Calculated properties

At the SevenNet-l3i5 (machine-learned potential) level, ordered Ta$_{0.5}$Nb$_{0.5}$Mo [F-43m, no. 216] shows a lowest zone-center optical phonon frequency (negative if imaginary) of 113.4 cm⁻¹.

At the HSE level, Na$_{2}$Pd$_{3}$ [Immm, no. 71] shows a volume of 20.6 Å³ per atom.

According to SevenNet-0 (machine-learned potential), LuNiAs [P63/mmc] has an incompressibility of 120 GPa.

According to MACE-MPA-0+D3(BJ) (machine-learned potential), Al2S3 [C2/m] (-3% biaxial strain in the (001) plane) has a lowest zone-center optical phonon frequency (negative if imaginary) of 51.95 cm⁻¹.

As measured, CdSnO3 (R-3) has a band gap of 3.07 eV (ilmenite). At the PBE0 level, ilmenite CdSnO3 [R-3] shows a calculated energy band gap of 3.49 eV.

According to PET-MAD-S 1.6 (machine-learned potential), ZrSn3S8 [R-3m] has an incompressibility of 44 GPa.

At the GGA-PBEsol level, FeNi$_{2}$Te$_{4}$ [C2/m, no. 12] (remark: without LO-TO splitting) shows a highest Γ-point phonon frequency of 214 cm⁻¹.

According to HSE, Sc2GaN3 [P3m1] has an enthalpy of formation of -1.29 eV atom⁻¹.

According to HSE, WTiSi3C5 [P3m1] (remark: doubtful: the cell's symmetry or starting geometry may have kept it from a lower structure; without LO-TO splitting) has a highest Γ-point phonon frequency of 839 cm⁻¹.

In the lab, Mn3PtN (Pm-3m) shows a volume of 12.53 Å³/atom (diffraction). According to GGA-PBEsol, antiperovskite Mn3PtN [Pm-3m] (remark: not the ground state) has a volume of 11.1 Å³ per atom.

At the r²SCAN level, Zn$_{2}$LaS$_{3}$ [P-3m1, no. 164] (remark: without LO-TO splitting) shows a highest Γ-point phonon frequency of 299 cm⁻¹.

At the GGA-PBEsol level, CsNaLi$_{2}$Sn$_{2}$S$_{4}$ [Cm, no. 8] shows a mean bond length between the Na site and its 14 nearest neighbours of 3.490 Å.

At the HSE level, Ca$_{2}$NiPt$_{3}$ [R-3m, no. 166] shows a lowest zone-center optical phonon frequency (negative if imaginary) of 73.65 cm⁻¹.

At the r²SCAN-L level, CuAgAl$_{2}$C$_{2}$O$_{2}$Cl$_{8}$ [P1, no. 1] (remark: doubtful: it includes the strain energy of another functional's geometry) shows an enthalpy of formation of -1.18 eV atom⁻¹.

According to LDA, TiB [Pnma] has an electronic density of states near the Fermi level (within about 0.4 eV) of 0.563 states/eV per atom.

At the r²SCAN level, Sr2CuO2F2 [I4/mmm] shows a lowest zone-center optical phonon frequency (negative if imaginary) of 125.1 cm⁻¹.

At the GGA-PBEsol level, B4PAsSb2 [Pmm2] shows an incompressibility of 126 GPa.

At the GGA-PBEsol level, RhAl$_{7}$ [P4/mmm, no. 123] shows a volume of 15.2 Å³ per atom.

According to MGGAC, L12 Ni$_{3}$Pd [Pm-3m, no. 221] has an electronic density of states near the Fermi level (within about 0.2 eV) of 1.177 states/eV per atom, a spin polarization near the Fermi level of -78.79 % and a largest atomic spin magnetic moment of 0.846 μ_B.

At the HSE level, ordered Cd$_{0.4}$Zn$_{0.6}$Te [I-4m2, no. 119] (shear strain of +3.6% between the [100] and [001] directions) shows an average distance from each atom to its closest neighbor of 2.695 Å, a distance from zinc to the closest atom in its first coordination shell of 2.660 Å and a largest Zn–ligand distance in the first coordination shell of 2.696 Å.

At the r²SCAN level, Ga$_{5}$N$_{2}$As$_{3}$ [Imm2, no. 44] (same cell size and shape as Ga$_{5}$N$_{2}$P$_{3}$) (remark: without LO-TO splitting) shows a highest Γ-point phonon frequency of 605 cm⁻¹.

At the PET-OMAD-S (machine-learned potential) level, W$_{3}$TaSi$_{8}$ [P4/mmm, no. 123] shows an incompressibility of 204 GPa.

At the optB86b-vdW level, VTaRh$_{6}$ [P4/mmm, no. 123] shows a volume of 14.0 Å³ per atom.

According to HISS, Mn$_{2}$Co$_{3}$In [Cmmm, no. 65] has a calculated energy band gap of 0.00 eV.

According to GGA-PBEsol, RbBeP [P6$_{3}$/mmc, no. 194] (same cell size and shape as KBeP) has a calculated direct band gap of 1.078 eV.

At the EAM (force field) level, WMo$_{8}$ [I4/mmm, no. 139] (under biaxial strain of +1.2% in the (100) plane) shows a volume of 15.9 Å³ per atom.

Measurements on unstrained GaN (2H, P63mc) find a band gap of 3.44 eV (direct). According to B3LYP, wurtzite GaN (-1.2% uniaxial strain parallel to [1-100]) has a calculated direct band gap of 3.546 eV.

According to HSE, LuZrSbO$_{6}$ [P312, no. 149] has a calculated energy band gap of 4.89 eV.

At the r²SCAN level, LaAuSe2 [Pnnm] shows a volume of 28.7 Å³ per atom.

At the r²SCAN level, BaCa$_{3}$Ir$_{2}$Ag$_{2}$N$_{2}$ [Fmmm, no. 69] shows an electronic density of states near the Fermi level (within about 0.4 eV) of 0.367 states/eV per atom, a highest zone-center phonon frequency of the computed cell of 874.9 cm⁻¹ and a ΔE$_{mix}$ vs. P4/mmm Ba$_{2}$IrAgN and P4/mmm Ca$_{2}$IrAgN of 51.88 meV/atom.

According to BLYP, Si$_{3}$CGe$_{2}$ [I-4m2, no. 119] (uniaxial ε_[110] = -3.6%, ε$_{⊥}$ = 0) has an electronic density of states near the Fermi level (within about 0.2 eV) of 0.056 states/eV per atom, an E(ε) − E(0) of 11.78 meV/atom and a σ$_{uniaxial}$ (tensile > 0) of -5.730 GPa.

At the PET-OMat-S+D3(BJ) (machine-learned potential) level, CsZnP [P-6m2, no. 187] shows a volume of 27.9 Å³ per atom.